{"compound": "Y2TaNbO8", "space_group": "No. 5", "method": "SevenNet-0 (machine-learned potential)", "V/N [Å³ per atom]": 12.7}
{"compound": "InYAl2N4", "space_group": "No. 156", "method": "DFT-PBE", "calculated minimum direct band gap [eV]": 1.411}
{"compound": "Al2SbAs", "space_group": "No. 115", "system": "S_{As} center, 1-in-8 replacement", "method": "vdW-DF-cx", "remark": "doubtful: it includes the strain energy of another functional's geometry", "substitution energy [eV]": 0.12}
{"compound": "InSn", "space_group": "Cmme", "system": "(010) surface, 4.6 Å film", "method": "DFT-PBE", "work function Φ [eV]": 4.03}
{"compound": "Fe3Co", "space_group": "No. 166", "system": "Zn_{Co} center, 20% Zn-doped", "method": "DFT-PBEsol", "DOS within ~0.4 eV of EF [states/eV per atom]": 0.906, "degree of spin polarisation around EF [%]": -3.68, "net spin magnetisation per cell [Bohr magnetons]": 39.69, "maximum atom-resolved spin moment [Bohr magnetons]": 2.249}
{"compound": "CsCl-type AuMg (110)", "system": "9.2 Å thin film", "method": "DFT-PBEsol", "surface formation energy [J/m^2]": 0.98}
{"compound": "Mn2CoZnF8", "space_group": "P2/m", "method": "HSEsol", "maximum atom-resolved spin moment [Bohr magnetons]": 4.646}
{"compound": "LiSrSb", "space_group": "No. 62", "method": "DFT (LDA)", "V/N [Å³ per atom]": 25.6, "experiment": "volume = 27.29 Å³/atom (diffraction)"}